Simulation summary

[r2SCAN+rVV10+SOC] YO2 in P-1, triclinic: average volume per atom = 13.3 A^3/atom [experiment: YO2 (P21/c): volume 17.16 Å³/atom (diffraction)]
[HSE] CaLaAl2Si2 in P-3m1: average volume per atom = 22.6 A^3/atom
[r2SCAN+D3(BJ)] ScInO3 in Pnma, orthorhombic: average volume per atom = 11.8 A^3/atom
[LAK] Hf3NbC4 in Pm-3m, cubic: average volume per atom = 12.4 A^3/atom
[r²SCAN] Mn2PtB2 in Cmmm, orthorhombic: average volume per atom = 10.5 A^3/atom
[GGA-PBEsol] BaAg2SiS2Te2 in C2, monoclinic, +1.6% biaxial strain in the (001) plane: average volume per atom = 26.6 A^3/atom
[HSE] cubic zinc(II) selenide, at 2 GPa: average volume per atom = 22.5 A^3/atom [experiment: ZnSe (F-43m) at ambient pressure: volume 22.55 Å³/atom (diffraction)]
[GGA-PBEsol] tantalum(V) oxide (Ta2O5) in Pmmn, orthorhombic, -3% uniaxial strain along [010]: average volume per atom = 13.6 A^3/atom [experiment: unstrained Ta2O5 (Pmmm): volume 12.73 Å³/atom (diffraction)]
[GGA-PBEsol] InTiF5 in Imm2: average volume per atom = 19.0 A^3/atom
[DFT-LDA] In2TeSe in P-6m2, hexagonal: average volume per atom = 30.7 A^3/atom
[MACE-MPA-0 (machine-learned potential)] Y2ScNa3O6 in C2/m, monoclinic: average volume per atom = 13.6 A^3/atom
[rev-vdW-DF2] CsKNaLiTe2 in Pmm2, orthorhombic: average volume per atom = 36.0 A^3/atom
[DFT-LDA] Y2Si3 in Imm2, orthorhombic: average volume per atom = 20.1 A^3/atom
[PET-MAD-S 1.6 (machine-learned potential)] Lu2PdAl6 in P-3m1, trigonal: average volume per atom = 18.1 A^3/atom
[DFT-LDA] chalcopyrite cadmium tin diarsenide, +2% uniaxial strain along [110]: average volume per atom = 27.4 A^3/atom
[r²SCAN] tetragonal scheelite bismuth orthovanadate in I4_1/a, tetragonal: average volume per atom = 12.7 A^3/atom [experiment: BiVO4 (Pbcn): volume 13.46 Å³/atom (diffraction)]
[MACE-MPA-0 (machine-learned potential)] Mg2Cd5S7 in R3m, rhombohedral: average volume per atom = 25.4 A^3/atom
[GGA-PBEsol] ZrTiCSe in R3m: average volume per atom = 14.5 A^3/atom
[HISS+SOC] KNaCd2BiAs in Imm2, orthorhombic: average volume per atom = 29.3 A^3/atom
[PET-OMat-S+D3(BJ) (machine-learned potential)] Sb2SSeTe in P21/m: average volume per atom = 27.6 A^3/atom
[GGA-PBEsol] Al2SeS in P2/m, monoclinic: average volume per atom = 24.5 A^3/atom
[rev-vdW-DF2] germanium monotelluride (GeTe) in Cmcm, orthorhombic: average volume per atom = 30.7 A^3/atom [experiment: GeTe (Fm-3m): volume 26.81 Å³/atom (diffraction)]
[GGA-PBEsol] In3AsSb2 in Pmm2, orthorhombic: average volume per atom = 32.4 A^3/atom
[r2SCAN+D4+SOC] In5As4Sb in R3m, rhombohedral, at 1 GPa: average volume per atom = 29.0 A^3/atom